{"compound": "InTe", "space_group": "C2/m", "method": "LDA", "formation energy [eV/atom]": -0.30, "measured": "InTe (I4/mcm): formation enthalpy -71.2 kJ/mol (298.15 K, direct synthesis in a calorimetric bomb)"}
{"compound": "elpasolite Cs2NaBiF6", "space_group": "Fm-3m", "method": "PBE", "calculated smallest direct gap [eV]": 5.165}
{"compound": "CoAgSn₈", "space_group": "C222, No. 21", "method": "PBEsol", "calculated band gap [eV]": 0.00}
{"compound": "Rb₂PbSnI₆", "space_group": "P4/mmm, No. 123", "method": "PBE", "volume [Å³/atom]": 50.9}
{"compound": "Na₂Mn₂AsSb", "space_group": "P4mm, No. 99", "system": "uniaxially strained by +2.4% along [110]", "method": "PBE0", "remark": "doubtful: the step to a band edge, which was taken from another method's bands, may not hold here", "calculated band gap [eV]": 1.96}
{"compound": "rock-salt SnS", "space_group": "Fm-3m", "system": "on the lattice of PbS", "method": "PBEsol", "mean distance to the nearest neighbour [Å]": 2.947, "mean distance from the Sn site to its 6 nearest neighbours [Å]": 2.947}
{"compound": "vanadium(III) oxybromide", "system": "nanosheet, uniaxial strain of +4% parallel to the shortest primitive vector", "method": "CHGNet 0.3.0 (machine-learned potential)", "energy relative to the unstrained cell [meV/atom]": 5.693, "uniaxial stress, positive in tension [N/m]": 2.154}
{"compound": "Cd3ZnTe4", "space_group": "Cm", "system": "+3% biaxial strain in the (001) plane, other dimensions held", "method": "r²SCAN", "mean electron effective mass [m_e]": 0.09}
{"compound": "YInB₂N₄", "space_group": "Cm, No. 8", "system": "at 5 GPa", "method": "PBE", "volume [Å³/atom]": 11.7}
{"compound": "hcp Mg", "space_group": "P63/mmc", "method": "vdW-DF2", "elastic constant C13 [GPa]": 21.38, "elastic constant C33 [GPa]": 62.94, "elastic constant C44 [GPa]": 19.86, "Drude plasma energy (mean over directions) [eV]": 8.069, "Drude plasma energy (in the basal plane) [eV]": 7.745, "Drude plasma energy (along c) [eV]": 8.682, "measured": "C13 21.7 GPa (experimental value quoted from the AIP Handbook), C33 61.7 GPa (hcp, single crystal, 298 K), C44 16.4 GPa (experimental value quoted from the AIP Handbook)"}
{"compound": "hexagonal LiZnSb", "space_group": "P63mc", "system": "at 1.5 GPa", "method": "HSE06@PBE", "calculated smallest direct gap [eV]": 1.036}
{"compound": "K₂Mn₂O₃", "space_group": "P2₁/c, No. 14", "method": "PBE", "largest spin moment on one atom [μB]": 4.341}
{"compound": "Fe₆Co₆PtNi", "space_group": "P4mm, No. 99", "system": "uniaxially strained by -1.5% along [100]", "method": "MACE-MPA-0 (machine-learned potential)", "energy relative to the unstrained cell [meV/atom]": 1.154, "uniaxial stress, positive in tension [GPa]": -2.106}
{"compound": "copper indium oxide", "space_group": "Pna2₁, No. 33", "method": "HSE03", "calculated smallest direct gap [eV]": 1.355}
{"compound": "OsFe3B4", "space_group": "Pm", "system": "+2% biaxial strain in the (001) plane", "method": "PET-OMat-S (machine-learned potential)", "volume [Å³/atom]": 8.8}
{"compound": "In₄Se₃S", "space_group": "P3m1, No. 156", "method": "HSE06@PBE", "calculated smallest direct gap [eV]": 1.014}